Calculated properties

ZrNiGe (space group Pnma)
functional: r²SCAN
cell length a: 6.560 Å
lattice parameter b: 3.880 Å
c-axis length: 7.327 Å
theoretical density: 7.927 g/cm³
mean nearest-neighbour (NN) spacing: 2.520 Å
minimum first-shell coordination distance d_min of Ni: 2.404 Å
measured: a = 6.553, b = 3.883, c = 7.36 Å (quoted from experiment, on the paper's own axes)

BPt2 (space group Pnnm, No. 58)
functional: r²SCAN
remark: doubtful
cell length a: 4.257 Å

Pt2Si (space group I4/mmm, No. 139)
functional: r²SCAN
cell length a: 3.945 Å
c-axis length: 5.966 Å
theoretical density: 14.96 g/cm³
mean nearest-neighbour (NN) spacing: 2.473 Å
measured: a = 3.933, c = 5.91 Å, density = 16.268 g/cm³ (X-ray)

scheelite CaO4W, -1.5% uniaxial strain parallel to [001]
functional: r²SCAN
cell length a: 5.276 Å
c-axis length: 11.19 Å
theoretical density: 6.140 g/cm³
mean nearest-neighbour (NN) spacing: 1.903 Å
minimum first-shell coordination distance d_min of O: 1.799 Å
longest center-to-vertex distance in the O coordination polyhedron: 1.799 Å
measured: unstrained CaO4W (I41/a): density = 6060 kg/m³; unstrained CaO4W (scheelite, I41/a): a = 5.243, c = 11.376 Å (single crystal, single-crystal X-ray diffraction)

AgTeS2 (space group Pmn21), at 3 GPa
functional: r²SCAN
cell length a: 3.514 Å
lattice parameter b: 7.410 Å
c-axis length: 7.010 Å
theoretical density: 5.452 g/cm³
mean nearest-neighbour (NN) spacing: 2.361 Å
minimum first-shell coordination distance d_min of Te: 2.317 Å

ordered Mg0.5Zn0.5Se (space group P-6m2, No. 187), +2% uniaxial strain parallel to [0001]
functional: PBEsol
cell length a: 4.335 Å
c-axis length: 5.760 Å
theoretical density: 4.387 g/cm³
mean nearest-neighbour (NN) spacing: 2.503 Å
minimum first-shell coordination distance d_min of Mg: 2.503 Å
longest center-to-vertex distance in the Mg coordination polyhedron: 2.880 Å

ordered Sr3Si0.75Ge0.25O (space group Pm, No. 6), -3% uniaxial strain parallel to [001]
functional: r²SCAN
cell length a: 7.195 Å
lattice parameter b: 10.15 Å
c-axis length: 6.941 Å
theoretical density: 4.167 g/cm³
mean nearest-neighbour (NN) spacing: 2.665 Å
minimum first-shell coordination distance d_min of Sr: 2.522 Å

C14H16Cl2N2O6 (space group P-1, No. 2)
functional: r²SCAN+D3(BJ)
cell length a: 4.932 Å
lattice parameter b: 7.194 Å
c-axis length: 11.75 Å
theoretical density: 1.673 g/cm³
mean nearest-neighbour (NN) spacing: 1.161 Å
minimum first-shell coordination distance d_min of N: 1.019 Å
measured: a = 4.966, b = 7.477, c = 11.845 Å (single crystal, 180 K, single-crystal X-ray diffraction, on the paper's own axes)

As5Ga6P (space group Cm, No. 8), ε_biax = -2% in the (010) plane
functional: r²SCAN
cell length a: 6.756 Å
lattice parameter b: 12.08 Å
c-axis length: 6.755 Å
theoretical density: 5.265 g/cm³
mean nearest-neighbour (NN) spacing: 2.386 Å
minimum first-shell coordination distance d_min of P: 2.346 Å

BeGeP4SnZn (space group C2, No. 5)
functional: HSE06
cell length a: 7.638 Å
lattice parameter b: 10.94 Å
c-axis length: 5.401 Å
theoretical density: 4.055 g/cm³
mean nearest-neighbour (NN) spacing: 2.282 Å

MoPtSe6V (space group Cm, No. 8)
functional: r²SCAN+rVV10
cell length a: 13.09 Å
lattice parameter b: 3.440 Å
c-axis length: 8.483 Å
theoretical density: 7.354 g/cm³
mean nearest-neighbour (NN) spacing: 2.485 Å
conventional unit-cell parameter β: 105.3 degrees

Cu3AsTe4 (space group Pmn21), -0.75% biaxial strain in the (001) plane
functional: r²SCAN
cell length a: 8.357 Å
lattice parameter b: 7.176 Å
c-axis length: 6.984 Å
theoretical density: 6.152 g/cm³
mean nearest-neighbour (NN) spacing: 2.545 Å
minimum first-shell coordination distance d_min of Te: 2.521 Å